DFT results

L12 TiPt3 (Pm-3m) was studied in r²SCAN, where its EFG tensor eigenvalue V_zz for Ti equals 0.00 ×10²¹ V/m².
Within r2SCAN+rVV10, Sn6SbSe3S2 (C2/m) is found to have a DOS at E_F with SOC of 0.28 per eV per atom.
Na2ScIrO6 (I4/m) was studied in r²SCAN, where its magnetic moment per atom equals 0.00 μB per atom.
Within r²SCAN, RbNi2Se3 (R-3m) is found to have an electron mass m* in the basal (ab) plane of 0.31 m_e and an electron effective mass m_e* along the c direction of 0.94 m_e.
Within r²SCAN, BaCa2Pt7B2 (R-3m) is found to have a formation energy of -0.81 eV per atom.
Bi2CdHfO6 (R3) was studied in r²SCAN, where its electron DOS effective mass equals 1.9 m_e, its conduction band effective density of states N_c at 300 K equals 6.4e+19 per cm³, its energy separation between the two lowest conduction bands equals 0.81 eV, its hole eff. mass equals 2.8 m_e, its hole DOS mass m_dh equals 15 m_e and its hole effective density of states (Nv) at 300 K equals 1.4e+21 per cm³.
Within r2SCAN shifted to the HSE06 gap, NaSr2AcO4 (P2/m) is found to have an index of refraction at 589 nm along a principal axis tilted 33° from a of 1.85, an index of refraction along b at a wavelength of 589 nm of 1.88 and an index of refraction at 589 nm for light polarized 15° from the c-axis of 1.89.
HfPd5As (P4/mmm) was studied in r²SCAN, where its elastic stiffness C11 equals 220 GPa, its elastic stiffness C12 equals 150 GPa, its elastic stiffness C13 equals 144 GPa, its elastic stiffness C33 equals 212 GPa, its elastic stiffness C44 equals 61.7 GPa and its elastic stiffness C66 equals 78.7 GPa.
EuMnO3 (Pnma) was studied in r2SCAN+U, where its average partial charge on europium by Bader partitioning equals 1.96 e, its average partial charge on manganese by Bader partitioning equals 1.86 e and its average partial charge on oxygen by Bader partitioning equals -1.28 e.
Na3Y3HfSe8 (R-3m) was studied in HSE06, where its theoretical smallest direct gap equals 2.30 eV, its theoretical fundamental gap including spin–orbit effects equals 2.13 eV and its theoretical min. direct gap (incl. SOC) equals 2.13 eV.
Within r2SCAN+U, Sr5Ti4MoO15 (Cmmm) is found to have a DOS(E_F) of 0.027 per eV per atom.
C7HClKNO4 (P21/c) was studied in HSE06, where its theoretical E_g equals 2.47 eV.
Within r2SCAN+U, LiCdMoF6 (P-31c) is found to have a net magnetization of 0.30 T.
In experiments on CsCrUO6 (P21/c), the volume is 17.05 Å³/atom (293 K, diffraction). Within r2SCAN+U, CsCrUO6 (P2_1/c) is found to have a cell volume per atom of 17.4 Å3/atom.
Within r2SCAN+rVV10, La2NiTe (R-3m) is found to have an EFG tensor eigenvalue V_zz for La of -7.64 ×10²¹ V/m², an asymmetry parameter of the electric field gradient at La of 0.00, a magnitude of e²qQ/h at the La site of 38.0 MHz, a highest zero-field quadrupole resonance frequency of the La nuclei of 8.15 MHz, an EFG tensor eigenvalue V_zz for Ni of -1.15 ×10²¹ V/m² and an asymmetry parameter of the electric field gradient at Ni of 0.00.
Within r2SCAN+U shifted to the HSE06 gap, Na2MgCoF7 (Imma) is found to have a threshold energy for direct absorption of 1 per micrometer of 4.35 eV, a theoretical E_onset − E_g of 0.02 eV, a threshold energy for direct absorption of 10 per micrometer of 5.18 eV, an α at 589 nm (direct transitions only) of 0.00 per μm and a limiting efficiency of a 0.5-micrometre-thick solar cell based on the direct absorption spectrum of 0.0 %.